B1WC gives Se substituting for Te (next to 2 Cd and 2 Mg) in Mg3CdTe4 (P-4m2) (1 in 16) a calculated widest gap near the Fermi level of 2.644 eV and a calculated gap between filled and empty levels of 2.644 eV. Experiment gives Mg3CdTe4 (alloy, F-43m) a band gap of 2.8 eV (film).
hybrid DFT (HSE06) predicts that a neutral S-on-Se antisite (next to 4 Zn) in Cd2Zn3S2Se3 (Imm2) (30-atom cell, from the pure elements) (remark: doubtful: it includes the strain energy of another functional's geometry) has a formation energy of -0.11 eV.
DFT (LDA) gives CdO (I4/mcm) a formation energy of -1.04 eV/atom. In experiments on CdO (fcc, Fm-3m), the formation enthalpy is -258.2 kJ/mol (298 K).
DFT (r2SCAN) predicts that an Ag_{In} center in AuCu3In (C2/c) (sublattice concentration 1/6) has a lattice constant a of 6.917 Å, a lattice constant b of 12.73 Å, a lattice constant c of 4.117 Å, a mean distance from the doped site to its 13 nearest neighbours of 2.785 Å and a change in volume per atom of -0.728 %.
optB86b-vdW gives TaMoSe3Te (Pmm2) (remark: doubtful: the cell's symmetry or starting geometry may have kept it from a lower structure) a density of states within about 0.4 eV of the Fermi level of 0.624 states/eV per atom.
LAK predicts that an As_{Si} center in SiN2 (Pa-3) (sublattice concentration 1/8) has a net spin moment of the cell of 0.997 μB and a largest spin moment on one atom of 0.248 μB.
DFT (r2SCAN) gives Ti3PtC2 (P63/mmc) a density of states within about 0.4 eV of the Fermi level of 0.521 states/eV per atom.
r2SCAN+SOC gives ScSeS (P-1) (remark: doubtful) an electron effective mass of 0.57 m_e.
DFT (r2SCAN) predicts that a (11-20)-oriented BaNiGa2 surface (R-3m) (10.4 Å slab) has a work function of 2.96 eV.
PBEsol+DMFT predicts that Fe15Ni (Pm-3m) has a largest lasting moment of a d shell in the paramagnet of 2.018 μB and a largest instantaneous moment of a d shell of 2.472 μB.
HSE12s predicts that a (1 1 0)-oriented GeSi2 surface (I41/amd) (H-passivated thin film, t = 12.4 Å) has a calculated smallest direct gap of 1.657 eV.
DFT (r2SCAN) gives a neutral Ga-on-Al antisite in CaGa3Al (I4mm) (25-atom cell) a mean outward shift of the defect site's first shell of neighbours of -0.020 Å and a largest shift of a host atom of 0.030 Å.